DFT results

hexagonal W2GaC in P63/mmc, hexagonal by HSE06 → volume per atom 13.2 Å³/atom
TaWRu4 in Cmmm by HSE12s → volume per atom 14.9 Å³/atom
trigonal CsInBiH in P3m1, trigonal by SG4 → volume per atom 32.3 Å³/atom
orthorhombic Cs2H2FCl3 in Fmm2, orthorhombic, uniaxial [100] strain of -2.4% by r2SCAN → volume per atom 27.8 Å³/atom
CsCl-type YZn by rev-vdW-DF2 → volume per atom 22.6 Å³/atom [experiment: volume 22.90 Å³/atom (diffraction)]
half-Heusler YNiBi by PET-OMAD-S (machine-learned potential) → volume per atom 21.8 Å³/atom
tetragonal LaIrIn5 in P4/mmm, tetragonal by HSE06 → volume per atom 24.1 Å³/atom
L12 Pt3Ag, uniaxial [110] strain of +2% by LAK → volume per atom 16.7 Å³/atom [experiment: unstrained Pt3Ag (Pm-3m): volume 14.83 Å³/atom (diffraction)]
AgCaScF6 in P3 by PET-MAD-S 1.6 (machine-learned potential) → volume per atom 11.6 Å³/atom
trigonal Ag2GaAl2 in P-3m1, trigonal by SevenNet-l3i5 (machine-learned potential) → volume per atom 18.9 Å³/atom
rhombohedral Ag2Zn3 in R-3m, rhombohedral by r²SCAN+D3(BJ) → volume per atom 14.9 Å³/atom
orthorhombic CrP in Cmcm, orthorhombic by r²SCAN+rVV10 → volume per atom 11.6 Å³/atom [experiment: CrP (Pnma): volume 12.47 Å³/atom (diffraction)]